crystal	symmetry	system	method	result	experiment
LuNiC2(1 0 0) slab	#38	without spin polarization	r²SCAN	γ_surf 1.96 J/m²	-
As2S3	P21	-	r²SCAN+rVV10	magnetization M 0.00 Bohr magnetons per atom	-
AgO	#223	-	r²SCAN	average volume per atom 13.0 A^3/atom	AgO (C2/c): volume = 13.33 Å³/atom (diffraction)
Fe4CoNi	#156	-	r²SCAN	magnetization M 2.37 Bohr magnetons per atom	-
GeO	#19	-	r²SCAN	average volume per atom 15.4 A^3/atom	-
InTaO3(3 1 1) slab	#227	-	r²SCAN	γ_surf 0.95 J/m²	-
TlCuHfSe3	Cmcm	-	r²SCAN+rVV10	magnetization M 0.00 Bohr magnetons per atom	-
AgRh2Ir3Sb4Te2Se6	#2	-	r²SCAN+rVV10	magnetization M 0.00 Bohr magnetons per atom	-
6H-GaP	-	-	TASK	calculated band gap 2.31 eV	GaP (phase not stated): band gap = 2.26 eV (near room temperature)
3R-CuInO2	-	temperature: 300, mass of: O, mass: 64.0	Boltzmann equation in the hybrid HSE06, with O's mass set to 64	average κ_L at room temperature (HSE06 BTE, one element's mass modified) 16.84 W/mK; maximum directional κ_lat at room temperature from the phonon BTE with HSE06 force constants and an artificial mass for one element 22.12 W/mK; lattice thermal conductivity along the least conductive direction at room temperature (BTE, HSE06, atomic mass of one element changed) 14.20 W/mK; κ_ph along the most conductive direction divided by κ_ph along the least conductive at room temperature (Peierls–Boltzmann equation, HSE06, one element's mass artificially changed) 1.56; HSE06-BTE mean phonon thermal conductivity κ_ph at room temperature with no isotope disorder and the mass of one element substituted 17.01 W/mK; average fractional linewidth Γ/ω at room temperature from the HSE06 phonon BTE with a fictitious mass for one atomic species 1.20 %	-
Sn2SbAs3	P-3m1	-	r²SCAN+rVV10	density 6.83 g/cc; energy relative to the most stable decomposition products 41 meV atom⁻¹; E_coh 3.18 eV atom⁻¹; density of states at the Fermi level 0.42 per eV per atom	-
Ba2AlNbO6	Fm-3m	temperature: 600	r²SCAN	κ_L along c at 600 K (r2SCAN-BTE) 4.29 W/mK	-
ZnSi2PN5	Cmc21	-	r²SCAN	bulk modulus 157 GPa	-
TlAgBi2SnS5	#160	-	r²SCAN+rVV10	bulk modulus 56 GPa	-
K2Na2ZnAs2	#166	-	r²SCAN+rVV10	magnetization M 0.00 Bohr magnetons per atom	-
Mn2FeGa	#44	-	r²SCAN	average volume per atom 13.0 A^3/atom	-
AlSBr	#198	-	r²SCAN	elastic shear modulus 7 GPa; Young's modulus of elasticity 16 GPa	-
Mn3FeGe2	#72	-	r²SCAN	median-to-maximum ratio of the plasma frequencies along the three principal axes 0.95; planar-surface α_s 43 %; visible light transmittance of a film 10 nm thick 25 %; −ε_1/ε_2 at 555 nm 0.15; reflectance at 555 nm 54 %; reflectance difference between polarizations at 555 nm 6 points	-
HgGaAlSiAs4(1 0 2) slab	#82	-	r²SCAN	γ_surf 0.61 J/m²	-
CeHf7O16	#111	-	r²SCAN	heat of formation -3.72 eV atom⁻¹	-
Cu2CoO2(BO3)	#14	-	r²SCAN+U	bulk modulus 162 GPa	-
La2Mo3O12	#15	-	HSE	calculated band gap 5.26 eV	band gap = 3.6 eV (crystalline La2Mo3O12 with isolated MoO4 tetrahedra, powder, diffuse reflectance)
Th2Zn17-type Dy2Zn17	-	-	r²SCAN	phonon-limited resistivity along the most conductive direction at room temperature 15.51 μΩ cm	-
La2BiO2	#63	temperature: 300, bands: hse06, doping: 20	Boltzmann transport in two models of scattering (r²SCAN's bands fitted to HSE06's, with spin-orbit coupling)	two-signed thermopower at room temperature -72 μV/K	-